First-principles data

With EAM (force field), we obtain for TiW (Pm-3m) (+1% equibiaxial strain in (001)) a mean atomic volume of 17 A^3/atom.
With DFT-PBE, we obtain for In3BP2As2 (R3m) a mean atomic volume of 24 A^3/atom.
Calculations on LiMgPdSn (F-43m) with DFT-PBEsol yield a mean atomic volume of 17 A^3/atom. As measured, it has a volume of 16.54 Å³/atom (diffraction).
Calculations on ZnWO4 (C2/c) with rVV10 yield a mean atomic volume of 12 A^3/atom. Measurements on ZnWO4 (P2/c) find a volume of 11.07 Å³/atom (293 K, diffraction).
Calculations on YSc5N6 (P-3m1) (-1.2% equibiaxial strain in (0001)) with DFT-PBEsol yield a mean atomic volume of 11 A^3/atom.
Calculations on AgCuAl2 (R3m) (-1% biaxial strain in the (11-20) plane) with PET-MAD-S 1.6 (machine-learned potential) yield a mean atomic volume of 15 A^3/atom.
Calculations on NbMoAl6 (P-6m2) with DFT (LDA) yield a mean atomic volume of 15 A^3/atom.
With r²SCAN+rVV10, we obtain for In3Ga2P2As3 (R3m) (+1% equibiaxial strain in (0001)) a mean atomic volume of 25 A^3/atom.
Calculations on α-LiAlO2 (R-3m) with DFT-PBEsol yield a mean atomic volume of 8 A^3/atom. In experiments on LiAlO2 (P41212), the volume is 10.52 Å³/atom (diffraction).
Calculations on Ti5Ni15B (P4/mmm) with DFT-PBE yield a mean atomic volume of 12 A^3/atom.
Calculations on WSiC2 (P63mc) with DFT-PBE yield a mean atomic volume of 12 A^3/atom.
Calculations on wurtzite MgO (P6_3mc) (-0.8% strain applied along the [11-20] axis) with rigid-ion Morse (force field) yield a mean atomic volume of 12 A^3/atom. When unstrained MgO (Fm-3m) is measured, the volume is 9.34 Å³/atom (diffraction).
With PBE+D3(BJ), we obtain for BiSb3STe5 (R3m) a mean atomic volume of 30 A^3/atom.
With DFT-PBE, we obtain for Si-III a mean atomic volume of 18 A^3/atom. Measurements on it find a volume of 18.26 Å³/atom (diffraction).
Calculations on La4LuSc3O12 (P-1) (-1% strain applied along the [001] axis) with DFT-r2SCAN yield a mean atomic volume of 14 A^3/atom.
With rev-vdW-DF2, we obtain for Ge4STe3 (Pm) (+1.5% equibiaxial strain in (010)) a mean atomic volume of 27 A^3/atom.
With PET-OMat-S (machine-learned potential), we obtain for InAlN2 (P3m1) (-1% equibiaxial strain in (0001)) a mean atomic volume of 13 A^3/atom.
Calculations on Ba4P2FCl (C2/m) (-0.5% biaxial strain in the (010) plane) with PET-MAD-S 1.6 (machine-learned potential) yield a mean atomic volume of 33 A^3/atom.
Calculations on Cd2SSe (P-4m2) with DFT-r2SCAN yield a mean atomic volume of 27 A^3/atom.
With DFT-r2SCAN, we obtain for PbFCl-type SrFCl a mean atomic volume of 20 A^3/atom. In experiments on it, the volume is 19.74 Å³/atom (diffraction).
With PET-MAD-S 1.6 (machine-learned potential), we obtain for Li2In2SeS3 (C2) a mean atomic volume of 24 A^3/atom.
Calculations on Au2Bi (Fd-3m) with DFT-PBEsol yield a mean atomic volume of 21 A^3/atom. As measured, it has a volume of 20.87 Å³/atom (diffraction).
With PBE+D3(BJ), we obtain for W2Mo2Se7Te (Pm) a mean atomic volume of 20 A^3/atom.
With DFT-PBEsol, we obtain for FeCoPdAu (Pmmm) a mean atomic volume of 14 A^3/atom.